Simulation summary

formula & space group & system & theory & remark & result & measured \\
\hline
TiHfCa₂O₆ & P4/mcc & - & optB88-vdW & - & calculated Eg 2.85 eV & - \\
ScO₂ (scandium dioxide) & C2/m & - & TASK & - & calculated Eg 4.50 eV & - \\
GaRh & P2₁3 & -1% biaxial strain in the (001) plane & DFT (PBEsol) & - & energy difference ΔE with respect to the unstrained lattice 2.962 meV/atom; average in-plane stress (tensile positive) -3.185 GPa & - \\
Hg₃SeTe₂ & I4̄m2 & - & DFT (PBEsol) & without LO-TO splitting & top zone-centre optical mode 148 cm-1 & - \\
Ba₂C₃ & Pnnm & - & DFT (PBEsol) & - & mean atomic volume 22.7 A^3/atom & - \\
Ru₈Pt & I4/mmm & - & PET-OMat-S (machine-learned potential) & without LO-TO splitting & top zone-centre optical mode 236 cm-1 & - \\
ZrSe3 & Cmcm & - & r2SCAN+D3(BJ) & - & mean atomic volume 24.3 A^3/atom & ZrSe3 (P21/m): volume 23.89 Å³/atom (diffraction) \\
Al₂CoMn & P4/mmm & on the lattice of MnCoZn2 & DFT (PBEsol) & - & mean nearest-neighbour distance 2.557 Å; average nearest-neighbor distance at the 12-coordinate Al site 2.586 Å & - \\
YNa₂AsO₄ & P2/m & - & MACE-MPA-0 (machine-learned potential) & - & shear modulus (VRH average) 51.89 GPa; Young's modulus E in the Hill approximation 129.9 GPa; Poisson's ratio (Hill) 0.252; vL (polycrystal) 6.096 km/s; transverse wave speed cT in a polycrystalline solid 3.511 km/s; Debye temperature ΘD from the average sound velocity 487.5 K & - \\
Hf2Fe2Ir2TlGa & P-4m2 & - & PET-OMat-S (machine-learned potential) & - & C44 89.26 GPa; Poisson's ratio (Hill) 0.317; vL (polycrystal) 4.254 km/s; transverse wave speed cT in a polycrystalline solid 2.201 km/s; Debye temperature ΘD from the average sound velocity 292.4 K & - \\
magnesioferrite (magnesium ferrite) & - & - & HSE06 hybrid DFT & not the ground state & net magnetization 1.43 μB/atom & saturation moment per atom 0.157 μB (spinel, 0 K) \\
Sb & Pm-3m & - & DFT-LDA & - & electronic density of states near the Fermi level (within about 0.2 eV) 0.485 states/eV per atom; average Fermi velocity 16.10 10⁵ m/s & - \\
Zr₄S₂Se₅Te & P3m1 & - & r2SCAN+D3(BJ) & - & unit-cell edge length a 3.776 Å; unit-cell edge length c 24.71 Å; density ρ 5.180 g/cc; mean nearest-neighbour distance 2.664 Å & - \\
D019 Mn₃Ge & - & +1.5% uniaxial strain along [0001] & r2SCAN meta-GGA & doubtful & spin polarisation in the vicinity of the Fermi level -33.81 % & - \\
Ca₇Sb₃O₂ & I4/mmm & on the lattice of Ca7Bi3O2 & MS-PBEl & - & electronic density of states near the Fermi level (within about 0.4 eV) 0.387 states/eV per atom & - \\
V₃BC₃ & Imm2 & - & r2SCAN meta-GGA & - & formation energy -0.06 eV per atom & - \\
Sr₂SnO₄ (distrontium stannate) & P2₁/c & - & MACE-MPA-0 (machine-learned potential) & - & formation energy -2.46 eV per atom & - \\
AlPt₄Ti₅ & P4/mmm & - & r2SCAN meta-GGA & - & density ρ 11.05 g/cc; mean nearest-neighbour distance 2.722 Å; unit-cell edge length a 3.374 Å; unit-cell edge length c 13.82 Å; average nearest-neighbor distance at the 8-coordinate Pt site 2.747 Å & - \\
Pd₉FeTi₂ & P4/mmm & - & DFT (PBEsol) & - & mean atomic volume 14.3 A^3/atom & - \\
ScNbO₄ (scandium orthoniobate) & C2/c & - & SevenNet-0 (machine-learned potential) & - & formation energy -3.01 eV per atom & - \\
Cu₅Ni & Cmmm & at 5 GPa & SevenNet-l3i5 (machine-learned potential) & - & shear modulus (VRH average) 52.22 GPa; Young's modulus E in the Hill approximation 143.3 GPa; Poisson's ratio (Hill) 0.373; vL (polycrystal) 5.274 km/s; transverse wave speed cT in a polycrystalline solid 2.376 km/s; Debye temperature ΘD from the average sound velocity 355.9 K & - \\
Ca2RuCoSn4 & Amm2 & +0.5% biaxial strain in the (001) plane & HSE06 hybrid DFT & - & mean atomic volume 21.6 A^3/atom & - \\
Rb2Se5 & C2/m & - & WC & - & mean atomic volume 30.5 A^3/atom & Rb2Se5 (P212121): volume 32.22 Å³/atom (diffraction) \\
HfPbRb₂Se₄ & P1 & - & r2SCAN meta-GGA & - & density ρ 5.949 g/cc; mean nearest-neighbour distance 2.889 Å; unit-cell edge length a 8.343 Å; b 9.230 Å; unit-cell edge length c 11.30 Å & - \\